Simulation summary

| Formula | Space group | Case | measured | Method | Remark | Calculated min. direct gap [eV] |
|---|---|---|---|---|---|---|
| zinc-blende InP | - | - | band gap 1.34 eV (298 K) | PBE0 | - | 1.98 |
| Pb2Nb2O3(SeO3)4 | C2/c | - | - | HSE06 hybrid DFT | - | 4.06 |
| K2CuGa3Se6 | C2/c, #15 | using the r2SCAN-rVV10 relaxed structure | - | r²SCANh | - | 2.34 |
| HoPO4 | I4_1/amd, #141 | - | - | PBE0 | 4f levels left out | 8.81 |
| α-Bi2Se3 | - | - | band gap 0.28 eV (tetradymite type) | revPBE+D3 | - | 0.16 |
| gahnite (ZnAl2O4) | - | r²SCAN-relaxed geometry | - | DD-RSH-CAM with spin-orbit coupling | - | 7.92 |
| Nowotny–Juza LiZnP | - | r²SCAN-relaxed geometry | - | HISS | - | 3.04 |
| B2 CsI | - | using the r2SCAN-rVV10 relaxed structure | optical gap 5.88 eV (9 K, three-photon spectroscopy) | QSGW | - | 7.16 |
| alpha-K2Hg3Sn2S8 | - | - | - | MS2 | - | 2.26 |
| Ca10Ge16B6O51 | Pba2, #32 | r²SCAN-relaxed geometry | - | G₀W₀@HSE06 | - | 6.64 |
| PbCl2-type ThS2 | Pnma, #62 | - | - | HSEsol | - | 1.54 |
| hexagonal perovskite Ba5Ta4O15 | - | r²SCAN-relaxed geometry | - | DD-r²SCANH with spin-orbit coupling | - | 5.32 |